DFT results

When Hf2ZrTiO8 (P-4m2) (+0.8% biaxial strain in the (001) plane) is calculated with DFT (LDA), the lowest optical phonon at the zone centre (negative if imaginary) is -158.3 cm⁻¹ and the mean electronic relative permittivity is 4.869.
When Cd$_2$Zn$_2$S$_3$Se (P3m1, #156) (+3% biaxial (0001) strain at constant perpendicular cell length) is calculated with Stillinger-Weber (force field), the energy relative to the unstrained cell is 22.34 meV/atom and the mean in-plane stress, positive in tension is 5.001 GPa.
Measurements on unstrained VO2 (P42/mnm) find a volume of 9.77 Å³/atom (diffraction). When rutile vanadium dioxide (P4$_2$/mnm, #136) (+3% strain applied along the [100] axis) is calculated with DFT-PBEsol, the volume is 10 Å³ per atom.
When Si$_2$Mo$_2$CN (Cmmm, #65) is calculated with MACE-MPA-0 (machine-learned potential) (remark: doubtful: it relaxed to a cell whose proportions differ from the given one's by over 8%), the formation energy is 0.3 eV per atom.
We ran LAK on Al6P5N (P31m) (-1.2% biaxial strain in the (0001) plane) and found that its volume is 18 Å³ per atom.
When Zr$_2$GeO$_6$ (P$\bar{3}$m1, #164) is calculated with SevenNet-l3i5+D3(BJ) (machine-learned potential), the lowest optical phonon at the zone centre (negative if imaginary) is -162.6 cm⁻¹.
We ran DFT-PBE on In2GaAlSb4 (P3m1) (-3.6% biaxial strain in the (11-20) plane, other dimensions held) (remark: doubtful) and found that its energy relative to the unstrained cell is 29.35 meV/atom.
When a 2D sheet of Nb$_4$SiTe$_4$ is calculated with PBE0@PBE (remark: doubtful: the step to a band edge, which was taken from another method's bands, may not hold here), the computed band gap is 0.9 eV.
When IrSbSe (Pca21) is calculated with SCAN (remark: doubtful: it includes the strain energy of another functional's geometry), the formation energy is -0.5 eV per atom.
We ran PBE+D3(BJ) on W$_3$MoSe$_8$ (Pmm2, #25) and found that its computed band gap is 0.8 eV.
When AgAsSe2 (R-3m) is calculated with DFT-r2SCAN (remark: doubtful), the density of states within about 0.2 eV of the Fermi level is 0.077 states/eV per atom.
We ran DFT-PBEsol on hexagonal dinickel phosphide and found that its density of states within about 0.2 eV of the Fermi level is 0.611 states/eV per atom.